Compound	Symmetry	System	experimental value	Functional	Remark	Result
HfN₄Ti₂W	No. 156	pressure: 4.5 GPa	-	DFT (LDA)	-	computed energy gap 0.0 eV
CoGeMoSi	No. 25	-	-	DFT-PBE	-	mean atomic volume 13 Å3/atom
Ba₂O₆RuTi	No. 123	-3% (001) biaxial strain	-	DFT (LDA)	-	computed energy gap 0.0 eV
CdSn2Se2Te	C2	-	-	SCAN	-	DOS within ~0.4 eV of EF 0.117 states/eV per atom
TaN (tantalum mononitride)	No. 194	-4.5% (0001) biaxial strain	unstrained TaN (ε, hexagonal, P-62m): band gap 0 eV (a metal, no gap)	DFT-PBEsol	-	computed energy gap 0.0 eV
InN	F-43m	-2.4% biaxial strain in the (001) plane, other dimensions held	-	PET-MAD-S 1.6 (machine-learned potential)	-	lowest optical phonon frequency at Γ (imaginary shown as negative) 489.5 cm⁻¹
HfO2	P42/nmc	-	HfO2 (P21/c): band gap 5.9 eV	GW (G₀W₀@LDA)	-	computed energy gap 6.5 eV
Al₅CoNbTi	No. 123	-	-	SevenNet-l3i5 (machine-learned potential)	-	lowest optical phonon frequency at Γ (imaginary shown as negative) -33.19 cm⁻¹
B4NPAs2	Pmm2	-	-	PBE+D3(BJ)	-	lattice constant a 3.126 Å; cell length b 6.915 Å; c-axis length 5.461 Å; crystallographic density Dx 3.349 g/cc; average nearest-neighbor distance 1.727 Å
fcc elemental silver	-	-	-	DFT-PBEsol	-	density of states at the Fermi level 0.279 states/eV per atom; ⟨vF⟩ 13.86 10⁵ m/s
Ge₂Pb₂ScTa	No. 5	-	-	DFT-PBE	-	DOS within ~0.2 eV of EF 0.458 states/eV per atom
ordered HgS₀.₅Se₀.₅	No. 156	same cell size and shape as Cd₂SSe	-	DFT-PBEsol	without LO-TO splitting	top zone-centre optical mode 279 cm⁻¹
ordered TiSn₀.₅Si₀.₅O₄	No. 47	-	-	DFT-r2SCAN	-	mean atomic volume 10 Å3/atom
PtNiSi2	Pmc21	-1.2% uniaxial strain along [010]	-	DFT-PBEsol	-	DOS within ~0.2 eV of EF 0.227 states/eV per atom; strain energy Es 1.078 meV/atom; uniaxial stress (tension positive) -2.274 GPa
BiLiO₆Ti₂	No. 123	-	-	DFT-r2SCAN	-	mean atomic volume 11 Å3/atom
HCrO2	I4/m	-	-	PBE+U	-	maximum local spin moment 2.904 μ_B